According to r2SCAN meta-GGA, ordered Na$_{0.5}$Li$_{0.5}$BC (#187) (+2% [0001] uniaxial strain) has a lattice parameter along the a axis of 2.774 Å, a cell parameter along the c axis of 31.21 Å, a ρ$_{calc}$ of 2.413 g/cm3, a mean nearest-neighbour (NN) spacing of 1.909 Å, a minimum distance from Li to its nearest neighbors of 2.394 Å and a longest Li–neighbour distance in the first coordination sphere of 2.401 Å.
At the r2SCAN meta-GGA level, ordered Sn$_{0.5}$Ge$_{0.5}$Si$_{2}$C$_{2}$ (#8) (at 6 GPa) shows a lattice parameter along the a axis of 17.19 Å, a b-axis lattice constant of 3.220 Å, a cell parameter along the c axis of 4.735 Å, a ρ$_{calc}$ of 4.625 g/cm3, a mean nearest-neighbour (NN) spacing of 1.942 Å and a minimum distance from Si to its nearest neighbors of 1.842 Å.
According to r2SCAN meta-GGA, NbW$_{2}$Mo$_{4}$ (#12) (at 4 GPa) has a lattice parameter along the a axis of 18.18 Å, a b-axis lattice constant of 4.473 Å, a cell parameter along the c axis of 2.738 Å, a ρ$_{calc}$ of 12.66 g/cm3, a mean nearest-neighbour (NN) spacing of 2.714 Å and a minimum distance from Mo to its nearest neighbors of 2.699 Å.
According to DFT (PBEsol), PtNi (Pmmn) (+1% uniaxial strain along [001]) has a lattice parameter along the a axis of 2.669 Å, a b-axis lattice constant of 3.662 Å, a cell parameter along the c axis of 5.303 Å, a ρ$_{calc}$ of 16.26 g/cm3, a mean nearest-neighbour (NN) spacing of 2.525 Å and a minimum distance from Pt to its nearest neighbors of 2.525 Å.
According to HSE06 hybrid DFT, ZrNb3O6 (R-3) has a lattice parameter along the a axis of 8.149 Å, a cell parameter along the c axis of 14.50 Å, a ρ$_{calc}$ of 5.568 g/cm3 and a mean nearest-neighbour (NN) spacing of 2.045 Å.
According to r2SCAN meta-GGA, InGa3N3Sb (Cm) has a lattice parameter along the a axis of 15.10 Å, a b-axis lattice constant of 3.408 Å, a cell parameter along the c axis of 6.316 Å, a ρ$_{calc}$ of 5.417 g/cm3, a mean nearest-neighbour (NN) spacing of 2.021 Å and an angle between the a and c axes of the conventional cell of 113.1 degrees.
According to HSE06 hybrid DFT, ordered PbS$_{0.4}$Se$_{0.2}$Te$_{0.4}$ (#107) has a lattice parameter along the a axis of 4.411 Å, a cell parameter along the c axis of 32.03 Å, a ρ$_{calc}$ of 7.645 g/cm3 and a mean nearest-neighbour (NN) spacing of 2.927 Å.
According to HSE06 hybrid DFT, CsB3S5 (P1) (+1.5% uniaxial strain along [100]) has a lattice parameter along the a axis of 5.572 Å, a b-axis lattice constant of 6.076 Å, a cell parameter along the c axis of 7.083 Å, a ρ$_{calc}$ of 2.474 g/cm3, a mean nearest-neighbour (NN) spacing of 2.011 Å and a minimum distance from Cs to its nearest neighbors of 3.562 Å.
At the r2SCAN meta-GGA level, niccolite (NiAs) ((0001) in-plane biaxial strain of +0.75%) shows a lattice parameter along the a axis of 3.629 Å, a cell parameter along the c axis of 4.978 Å, a ρ$_{calc}$ of 7.816 g/cm3, a mean nearest-neighbour (NN) spacing of 2.437 Å, a minimum distance from As to its nearest neighbors of 2.437 Å and a longest As–neighbour distance in the first coordination sphere of 2.437 Å. Measurements on unstrained NiAs (nickeline, P63/mmc) find a = 3.602, c = 5.009 Å and a density of 7.8 g/cm³ (printed as specific gravity).
At the r2SCAN meta-GGA level, CaYSe$_{2}$ (#166) ((0001) in-plane biaxial strain of +4.5%) shows a lattice parameter along the a axis of 4.286 Å, a cell parameter along the c axis of 19.64 Å, a ρ$_{calc}$ of 4.576 g/cm3, a mean nearest-neighbour (NN) spacing of 2.957 Å, a minimum distance from Se to its nearest neighbors of 2.947 Å and a longest Se–neighbour distance in the first coordination sphere of 2.987 Å.
According to DFT (PBEsol), CsMnC$_{3}$N$_{3}$ (#225) has a lattice parameter along the a axis of 9.963 Å, a ρ$_{calc}$ of 3.572 g/cm3 and a mean nearest-neighbour (NN) spacing of 1.573 Å.
According to PBE+U, BaLa$_{2}$Mn$_{2}$O$_{7}$ (#63) has a lattice parameter along the a axis of 20.83 Å, a b-axis lattice constant of 5.666 Å and a cell parameter along the c axis of 5.625 Å.
At the r2SCAN meta-GGA level, In$_{2}$Al$_{4}$N$_{3}$As$_{3}$ (#8) shows a lattice parameter along the a axis of 13.76 Å, a b-axis lattice constant of 3.627 Å, a cell parameter along the c axis of 8.715 Å, a ρ$_{calc}$ of 4.791 g/cm3, a mean nearest-neighbour (NN) spacing of 2.117 Å and an angle between the a and c axes of the conventional cell of 105.6 degrees.
According to r2SCAN meta-GGA, Sc$_{4}$AgGa$_{2}$In (#166) (at 12 GPa) has a lattice parameter along the a axis of 4.652 Å, a cell parameter along the c axis of 22.90 Å, a ρ$_{calc}$ of 6.289 g/cm3, a mean nearest-neighbour (NN) spacing of 2.803 Å, a minimum distance from Sc to its nearest neighbors of 2.786 Å and a longest Sc–neighbour distance in the first coordination sphere of 3.368 Å.
At the DFT (PBEsol) level, MnO$_{2}$ (#58) ((001) in-plane biaxial strain of +1%) shows a lattice parameter along the a axis of 4.381 Å, a b-axis lattice constant of 4.455 Å, a cell parameter along the c axis of 2.812 Å, a ρ$_{calc}$ of 5.261 g/cm3, a mean nearest-neighbour (NN) spacing of 1.869 Å and a minimum distance from Mn to its nearest neighbors of 1.869 Å. As measured, unstrained MnO2 (rutile, P42/mnm) has a density of 5.026 g/cm³.
At the HSE06 hybrid DFT level, CsCl-type SrTe (#221) shows a lattice parameter along the a axis of 4.068 Å, a ρ$_{calc}$ of 5.310 g/cm3, a mean nearest-neighbour (NN) spacing of 3.523 Å, a minimum distance from Te to its nearest neighbors of 3.523 Å and a longest Te–neighbour distance in the first coordination sphere of 3.523 Å. In the lab, SrTe (rock-salt, Fm-3m) shows a density of 4.83 g/cm³.
According to HSE06 hybrid DFT, Na2SrBe2F8 (R-3m) has a lattice parameter along the a axis of 5.298 Å, a cell parameter along the c axis of 18.82 Å, a ρ$_{calc}$ of 3.307 g/cm3, a mean nearest-neighbour (NN) spacing of 1.742 Å, a minimum distance from Na to its nearest neighbors of 2.343 Å and a longest Na–neighbour distance in the first coordination sphere of 2.722 Å.
At the r2SCAN meta-GGA level, HfZrNbN$_{2}$ (#160) shows a lattice parameter along the a axis of 3.187 Å, a cell parameter along the c axis of 23.00 Å, a ρ$_{calc}$ of 9.618 g/cm3 and a mean nearest-neighbour (NN) spacing of 2.234 Å.
According to r2SCAN meta-GGA, Ba$_{2}$BiVN$_{4}$ (#99) (at 16 GPa) has a lattice parameter along the a axis of 3.944 Å, a cell parameter along the c axis of 8.099 Å, a ρ$_{calc}$ of 7.783 g/cm3, a mean nearest-neighbour (NN) spacing of 2.126 Å, a minimum distance from Bi to its nearest neighbors of 2.204 Å and a longest Bi–neighbour distance in the first coordination sphere of 2.297 Å.
At the r2SCAN+D3(BJ) level, Ta2Sn3Te10 (P-3m1) (+3% biaxial strain in the (0001) plane) shows a lattice parameter along the a axis of 4.079 Å, a cell parameter along the c axis of 32.78 Å, a ρ$_{calc}$ of 7.009 g/cm3, a mean nearest-neighbour (NN) spacing of 2.910 Å, a minimum distance from Te to its nearest neighbors of 2.865 Å and a longest Te–neighbour distance in the first coordination sphere of 2.942 Å.
According to DFT (PBEsol), ordered Sn$_{0.5}$Si$_{3.5}$C (#44) has a lattice parameter along the a axis of 3.028 Å, a b-axis lattice constant of 20.59 Å, a cell parameter along the c axis of 4.865 Å, a ρ$_{calc}$ of 3.716 g/cm3 and a mean nearest-neighbour (NN) spacing of 2.126 Å.
According to r2SCAN meta-GGA, Ag$_{2}$CuIn$_{4}$ (#12) (at 1 GPa) has a lattice parameter along the a axis of 12.44 Å, a b-axis lattice constant of 4.341 Å, a cell parameter along the c axis of 5.735 Å, a ρ$_{calc}$ of 8.397 g/cm3, a mean nearest-neighbour (NN) spacing of 2.675 Å and a minimum distance from Cu to its nearest neighbors of 2.637 Å.
At the r2SCAN+D3(BJ) level, C$_{2}$N$_{2}$Se (#64) shows a lattice parameter along the a axis of 8.934 Å, a b-axis lattice constant of 7.164 Å, a ρ$_{calc}$ of 2.130 g/cm3, a mean nearest-neighbour (NN) spacing of 1.295 Å, a minimum distance from Se to its nearest neighbors of 1.856 Å and a longest Se–neighbour distance in the first coordination sphere of 1.856 Å.
At the r2SCAN meta-GGA level, K$_{2}$CuC$_{2}$O$_{6}$ (#43) (at 9 GPa) shows a lattice parameter along the a axis of 10.67 Å, a b-axis lattice constant of 17.83 Å, a cell parameter along the c axis of 5.379 Å, a ρ$_{calc}$ of 3.399 g/cm3, a mean nearest-neighbour (NN) spacing of 1.563 Å and a minimum distance from O to its nearest neighbors of 1.248 Å. In experiments on K2CuC2O6 (Fdd2) at ambient pressure, the density is 2.79 g/cm³ (single crystal). In experiments on K2CuC2O6 (Fdd2), a = 11.425, b = 17.658, c = 6.154 Å (diffraction, on the paper's own axes).
According to r2SCAN meta-GGA, ordered KLi$_{2}$Sb$_{0.5}$As$_{0.5}$ (#25) ((001) in-plane biaxial strain of +2.25%) has a lattice parameter along the a axis of 4.697 Å, a b-axis lattice constant of 7.051 Å, a cell parameter along the c axis of 6.300 Å, a ρ$_{calc}$ of 2.408 g/cm3, a mean nearest-neighbour (NN) spacing of 2.814 Å and a minimum distance from K to its nearest neighbors of 3.353 Å.
According to r2SCAN meta-GGA, X2-Y$_{2}$SiO$_{5}$ (#15) ((001) in-plane biaxial strain of +1%) has a lattice parameter along the a axis of 14.59 Å, a b-axis lattice constant of 6.808 Å, a cell parameter along the c axis of 10.39 Å, a ρ$_{calc}$ of 4.361 g/cm3, a mean nearest-neighbour (NN) spacing of 1.850 Å and a minimum distance from Y to its nearest neighbors of 2.211 Å. Experimentally, Y2SiO5 (C2/c) has a = 14.406, b = 6.728, c = 10.421 Å (diffraction, on the paper's own axes). Experimentally, unstrained Y2SiO5 (C2/c) has a density of 4.44 g/cm³ (single crystal, X-ray density, X-ray diffraction).
At the DFT (PBEsol) level, Ca$_{2}$CrN$_{3}$ (#2) shows a lattice parameter along the a axis of 5.479 Å, a b-axis lattice constant of 5.660 Å, a cell parameter along the c axis of 6.264 Å, a ρ$_{calc}$ of 3.626 g/cm3 and a mean nearest-neighbour (NN) spacing of 1.955 Å. As measured, it has a = 5.556, b = 5.72, c = 6.328 Å (single crystal, 173 K, single-crystal X-ray diffraction, on the paper's own axes).
At the r2SCAN+rVV10 level, Sn$_{3}$HfSSe$_{7}$ (#8) (-0.5% [010] uniaxial strain) shows a lattice parameter along the a axis of 25.60 Å, a b-axis lattice constant of 3.764 Å, a cell parameter along the c axis of 6.623 Å, a ρ$_{calc}$ of 6.003 g/cm3, a mean nearest-neighbour (NN) spacing of 2.660 Å and a minimum distance from Sn to its nearest neighbors of 2.673 Å.
At the DFT (PBEsol) level, Fe$_{2}$Ni$_{7}$ (#162) shows a lattice parameter along the a axis of 4.269 Å, a cell parameter along the c axis of 6.023 Å, a ρ$_{calc}$ of 9.128 g/cm3 and a mean nearest-neighbour (NN) spacing of 2.451 Å.
According to HSE06 hybrid DFT, Rb$_{2}$CuAuCl$_{2}$Br$_{4}$ (#139) (at 0.5 GPa) has a lattice parameter along the a axis of 7.554 Å, a cell parameter along the c axis of 10.77 Å, a ρ$_{calc}$ of 4.441 g/cm3, a mean nearest-neighbour (NN) spacing of 2.634 Å and a volumetric change of -3.750 %.
According to r2SCAN meta-GGA, Cu4PbS4Se2Si (Cm) (under biaxial strain of -2.4% in the (001) plane) has a lattice parameter along the a axis of 6.487 Å, a b-axis lattice constant of 11.31 Å, a cell parameter along the c axis of 6.748 Å, a ρ$_{calc}$ of 5.432 g/cm3, a mean nearest-neighbour (NN) spacing of 2.249 Å and a minimum distance from S to its nearest neighbors of 2.145 Å.
According to r2SCAN meta-GGA, Sc$_{3}$AuIn$_{2}$ (#123) has a lattice parameter along the a axis of 3.305 Å, a cell parameter along the c axis of 11.78 Å, a ρ$_{calc}$ of 7.246 g/cm3 and a mean nearest-neighbour (NN) spacing of 3.020 Å.